compound & symmetry & system & method & remark & average volume per atom [Å³ per atom] & lab value \\
\hline
MgHgZnS3 & P3m1 & -1.6% biaxial strain in the (0001) plane & LDA & - & 21.2 & - \\
TaNbAs2 & Imm2 & +0.8% biaxial strain in the (100) plane & PBEsol & - & 17.3 & - \\
InAl3P2As2 & R3m & -0.75% biaxial strain in the (0001) plane & PET-MAD-S 1.6 (machine-learned potential) & - & 22.7 & - \\
GeSi5 & Imm2 & at 2 GPa & PBEsol & - & 20.0 & - \\
WSSe & P-3m1 & - & GFN1-xTB (tight binding) & - & 17.9 & - \\
cubic SrSnO3 & Pm-3m & - & r2SCAN & doubtful & 13.4 & SrSnO3 (Pnma): volume 13.13 Å³/atom (diffraction) \\
Bi2Te3 & R-3m & - & PBE+D3(BJ) & - & 33.6 & volume 33.87 Å³/atom (diffraction) \\
SnSi5C6 & P3m1 & - & PET-MAD-S 1.6 (machine-learned potential) & - & 11.3 & - \\
RuNi2Si6 & P-3m1 & - & MACE-MPA-0 (machine-learned potential) & - & 14.0 & - \\
zinc-blende CdSe & F-43m & - & PET-MAD-S 1.6+D3(BJ) (machine-learned potential) & - & 28.4 & CdSe (P63mc): volume 28.05 Å³/atom (diffraction) \\
simple cubic Sn & - & - & rSCAN & - & 28.6 & Sn (I41/amd): volume 27.06 Å³/atom (298 K, diffraction) \\
Hf2ZrS6 & R-3 & - & vdW-DF-cx & - & 21.5 & - \\
In3GaO6 & R3 & - & SevenNet-0 (machine-learned potential) & - & 12.4 & - \\
Fe2PtNi5 & Pmmm & -1.2% biaxial strain in the (100) plane & PET-OMat-S (machine-learned potential) & - & 11.6 & - \\
BiVS4 & P-6m2 & +1.6% uniaxial strain along [11-20] & PBE+D3(BJ) & - & 20.1 & - \\
KCuH3 & I4/mcm & +3% biaxial strain in the (001) plane & PBE & - & 12.8 & - \\